Computed values

According to hybrid DFT (HSE06), Sr2AuSn [Amm2, No. 38] has a bulk modulus B of 34 GPa.

At the DFT (r2SCAN) level, BaNi2Ga5 [Immm, No. 71] shows a bulk modulus B of 70 GPa.

At the GAM level, SrTe3 [P-421m] shows a bulk modulus B of 18 GPa.

At the MACE-MPA-0 (machine-learned potential) level, Ca3ScNSb2 [Immm, No. 71] shows a bulk modulus B of 53 GPa.

According to DFT (r2SCAN), CaPt2AlGa [P4/nmm, No. 129] has a bulk modulus B of 119 GPa.

According to DFT (LDA), Rb2MgCl2Br2 [I4/mmm, No. 139] has a bulk modulus B of 27 GPa.

At the PET-OMat-S (machine-learned potential) level, Ru3AlCo3 [R3m, No. 160] (remark: not the ground state) shows a bulk modulus B of 205 GPa.

According to hybrid DFT (HSE06), PtAg2Sn4 [C2/m, No. 12] has a bulk modulus B of 77 GPa.

At the PET-OMat-S (machine-learned potential) level, VAg5Zn4 [P4/mmm, No. 123] shows a bulk modulus B of 85 GPa.

According to PET-OMAD-S (machine-learned potential), LiCaBN2 [I-4m2, No. 119] has a bulk modulus B of 61 GPa.

According to DFT-PBEsol, Al8N7As [Fmm2, No. 42] has a bulk modulus B of 171 GPa.

According to rVV10, MnGa2S4 [P-3m1] (remark: not the ground state) has a bulk modulus B of 41 GPa.

At the PET-OMat-S (machine-learned potential) level, Ni6CuAgIn4 [I4/mmm] (on the lattice of Ni6CuAgAl4) shows a bulk modulus B of 294 GPa.

At the DFT-PBEsol level, LaPtSi2 [Cmcm, No. 63] shows a bulk modulus B of 119 GPa.

According to PET-MAD-S 1.6 (machine-learned potential), BaCaZn2 [R3m, No. 160] has a bulk modulus B of 18 GPa.

At the DFT (r2SCAN) level, Li2Sc2SiS6 [Cc, No. 9] shows a bulk modulus B of 32 GPa.

According to MACE-MPA-0 (machine-learned potential), CsK3S2 [Ibam] has a bulk modulus B of 16 GPa.

According to DFT (r2SCAN), Al6Si5 [R-3c, No. 167] has a bulk modulus B of 82 GPa.

At the PET-OMat-S (machine-learned potential) level, Co3AgAu2Sb6 [R-3, No. 148] shows a bulk modulus B of 92 GPa.

According to PET-OMat-S (machine-learned potential), LaScPtFeZn4 [Amm2] has a bulk modulus B of 69 GPa.

At the DFT-PBEsol level, B2 TiCo [Pm-3m] shows a bulk modulus B of 178 GPa. Experiment gives it a bulk modulus of 154 GPa.

According to hybrid DFT (HSE06), ZnTiGa2 [P4/mmm] has a bulk modulus B of 114 GPa.

According to DFT (r2SCAN), chalcopyrite ZnGeAs2 [I-42d] (at 0.5 GPa) has a bulk modulus B of 73 GPa.

At the DFT (r2SCAN) level, NaBaZnSb [F-43m, No. 216] (constrained to the NaBaHgSb lattice) shows a bulk modulus B of 23 GPa.